First-principles data

crystal	space group	system	method	remark	result	observed
potassium dysprosium copper sulfide K$_{2}$Dy$_{4}$Cu$_{4}$S$_{9}$	#12	-	DFT (r2SCAN)	4f levels left out	calculated E$_{g}$ 1.04 eV	-
B2 PdZr	#221	no spin	DFT (r2SCAN)	-	E$_{f}$ -0.58 eV per atom	PdZr (Cm): formation enthalpy -122.6 kJ/mol (high-temperature mixing calorimetry at 1400 K)
Mo$_{3}$Se$_{2}$S$_{4}$	#38	-	r²SCAN+rVV10 with independent particles and HSE06's gap, where absorption reaches 1 per μm	by direct transitions alone, 0.26 eV above the indirect gap	photon energy at which the absorption coefficient reaches 1 μm⁻¹ 2.05 eV	-
SnTl$_{4}$Te$_{2}$Se	#108	-	DFT (r2SCAN)	-	E$_{f}$ -0.37 eV per atom	-
Al$_{5}$Sb$_{2}$As$_{3}$	#119	-	DFT (r2SCAN)	-	D$_{calc}$ 3.95 g/cm3; E$_{hull}$ (compound itself excluded from the hull) 32 meV/atom; cohesive energy 3.62 eV per atom	-
PdBiSb	I4/mmm	wavelength: 532, thickness: 10	DFT (r2SCAN)	-	smallest principal value of ħω_p 4.64 eV; energy E$_{pl}$ of the lowest-lying plasmon 17.12 eV; width of the photon-energy interval showing hyperbolic behaviour 0.00 eV	-
AuCu3-type Ga$_{3}$Lu	-	-	linear response in r²SCAN	-	r2SCAN electron-phonon coupling strength 0.61	electron–phonon coupling constant 0.55 (cubic AuCu3-type, single crystal, by McMillan's formula, specific heat with McMillan inversion)
Cs2Si2Se5	C2/c	-	r²SCAN+rVV10	-	magnetization M 0.00 μ_B/atom	-
dysprosium titanium sulfide Dy$_{4}$TiS$_{6}$	#12	-	DFT (r2SCAN)	-	E$_{f}$ -2.22 eV per atom	-
lithium lead selenide Li$_{2}$PbSe$_{2}$	#164	-	DFT (r2SCAN)	-	calculated minimum direct band gap 1.96 eV	-
niobium cobalt phosphide NbCoP$_{2}$	#194	-	anisotropic Eliashberg theory in PBEsol	-	anisotropic Eliashberg T$_{c}$ 0.0 K	-
YHg2	P6/mmm	-	DFT (r2SCAN)	-	E$_{f}$ -0.49 eV per atom	-
celsian (Al$_{2}$BaSi$_{2}$O$_{8}$)	-	-	DFT (r2SCAN)	-	D$_{calc}$ 3.37 g/cm3; E$_{hull}$ (compound itself excluded from the hull) -51 meV/atom; cohesive energy 6.45 eV per atom	density 3.37 g/cm³ (celsian, given as specific gravity)
Ti-Nb-Au compound Ti$_{2}$NbAu	#131	-	r²SCAN+rVV10, for the best-conducting or the mean polarisation	-	lowest plasmon energy ħω_p (highest-conductivity or averaged polarization) 14.83 eV	-
Al$_{4}$CrO$_{10}$H$_{5}$	#8	-	DFT (r2SCAN)	-	cell volume per atom 8.0 A^3/atom	-
Ti2In12N	P-3m1	-	r²SCAN+rVV10	-	cell volume per atom 22.3 A^3/atom	-
CaSnO3	Pnma	-	DD-r²SCANH with spin-orbit coupling	-	calculated E$_{g}$ 5.39 eV	band gap 4.6 eV (powder, diffuse reflectance)
gold aluminum selenide AuAlSe$_{2}$	#122	-	hybrid DFT (HSE06)	-	calculated minimum direct band gap 1.16 eV	-
magnesium ruthenium hydride Mg$_{2}$RuH$_{6}$	#148	-	r²SCAN+rVV10	-	magnetization M 0.00 μ_B/atom	-
KPo$_{2}$	#227	-	DFT (r2SCAN)	-	D$_{calc}$ 6.47 g/cm3; E$_{hull}$ (compound itself excluded from the hull) 170 meV/atom; cohesive energy 2.21 eV per atom; total density of states (TDOS) at E$_{F}$ 0.40 per eV per atom	-
YSr$_{3}$SbTe$_{3}$	#123	gap: HSE06, wavelength: 589, thickness: 500	r²SCAN with spin-orbit coupling, by independent particles and with the shift to HSE06's gap, at long wavelengths	-	long-wavelength refractive index (IPA + SOC) 2.95; zero-frequency IPA birefringence including spin–orbit interaction 0.429	-
KYO2	Fd-3m	gap: G0W0	the Bethe-Salpeter equation (on r²SCAN's bands, from G0W0's gap)	-	calculated first bright exciton energy (based on the G0W0 gap) 5.55 eV	-
ScZrPdN	Cmcm	-	DFT (r2SCAN)	-	D$_{calc}$ 7.00 g/cm3; E$_{hull}$ (compound itself excluded from the hull) 145 meV/atom; cohesive energy 5.96 eV per atom; total density of states (TDOS) at E$_{F}$ 0.53 per eV per atom	-
potassium lead bismuth telluride KPb$_{2}$BiTe	#160	-	r²SCAN+rVV10	-	magnetization M 0.00 μ_B/atom	-